Calculated properties

Crystal  Space group  System  Theory  Cell volume per atom [Å^3/atom]  observed
Y2NbVO8  I-4m2  -0.5% biaxial strain in the (110) plane  r2SCAN  13.9  -
monoclinic HfTiSi4C6  No. 8  -  PBEsol  11.6  -
ε1-tricopper germanide  -  +1% uniaxial strain along [100]  PBEsol  12.3  -
orthorhombic BaGa2Te4  No. 66  -  PBEsol  33.9  -
rhombohedral Nb4WSe10  No. 160  -  r2SCAN+rVV10  21.8  -
TiAl2  Pmmn  +0.75% biaxial strain in the (001) plane  r2SCAN  16.5  unstrained TiAl2 (Cmmm): volume 16.09 Å³/atom (diffraction)
orthorhombic Mn2CoPt2Fe3  No. 38  -  PET-OMat-S (machine-learned potential)  13.3  -
cubic VSi  No. 198  -  LDA  12.7  -
rhombohedral LaAlO3  R-3c  +2% biaxial strain in the (10-10) plane  HSE06  11.1  unstrained LaAlO3 (R-3c): volume 11.05 Å³/atom (diffraction)
Ag6HgGa  P4/mmm  -  vdW-DF3-opt2  17.6  -
tetragonal FeCo2Al3  No. 123  -  r2SCAN  11.4  -
orthorhombic Cd3GeS3Te  No. 38  -4.5% biaxial strain in the (001) plane  PET-OMAD-S (machine-learned potential)  24.7  -